First-principles data

Compound  Symmetry  Theory  Enthalpy of formation [eV/atom]  experimental value
Cu2MgSiS4  Pmn21  PBE0  -0.87  -
B2 ZrCo  Pm-3m  optB86b-vdW  -0.31  formation enthalpy = -71.6 kJ/mol (298 K, direct synthesis calorimetry)
B2 U1  P6/mmm  PBE+D3  -0.61  formation enthalpy = -161.6 kJ/mol (298 K)
haydeeite (Cu₃Mg(OH)₆Cl₂)  -  MS2  -1.10  -
Na2SO3  P-3  HSE06  -1.72  formation enthalpy = -1123 kJ/mol (298.15 K)
NdGaO3  Pnma  vdW-DF-cx  -2.79  -
CaMg2Bi2  P-3m1  optB86b-vdW  -0.59  -
Cl1 Fe1 O1  Pmmn  optB88-vdW  -1.26  formation enthalpy = -97.65 kcal/mol, or -1.412 eV/atom (298 K)
eulytite-type Bi₄Ge₃O₁₂  -  optB86b-vdW  -1.59  -
P2 S6 Zn2  C2/m  PBE  -0.41  -
beta-NaFeO₂  -  r²SCAN+U  -1.80  formation enthalpy = -698.3 kJ/mol (orthorhombic, 298 K)
L12 YPt3  Pm-3m  BEEF-vdW, with its ensemble's spread  -1.01  formation enthalpy = -347.6 kJ/mol (direct synthesis calorimetry)
B2 ScAu  -  BEEF-vdW, with its ensemble's spread  -0.76  formation enthalpy = -152 kJ/mol, or -0.789 eV/atom
Cd1 Ge2 Na2 Se6  Cc  r²SCAN+D4  -0.72  -
cotunnite-type SrH₂  Pnma  HSE06  -0.60  formation enthalpy = -180.3 kJ/mol, or -0.6229 eV/atom (298 K)
antifluorite Mg₂Sn  -  HSE06, corrected for spin-orbit coupling  -0.24  formation enthalpy = -76.57 kJ/mol, or -0.2645 eV/atom
Ce3 Ga3 Ge2 O10 S3  P6̄2c  PBEsol  -2.11  -
Ba3 Dy2 P4 S16  Pbcn  rev-vdW-DF2  -1.25  -
dimorphite (As4S3)  Pnma  OFR2  -0.10  -
RbOs₂O₆ beta-pyrochlore  -  HSEsol  -1.16  -
N1 Nd1  Fm3̄m  LDA  -1.61  formation enthalpy = -73 kcal/mol (NaCl type)
B1 Fe2 O12 P3  P6₃/m  rVV10  -2.04  -
Dy3Ga5O12  Ia-3d  PBE0  -2.70  -
monoclinic Ga2S3  Cc  revPBE  -0.63  formation enthalpy = -516.3 kJ/mol (298 K)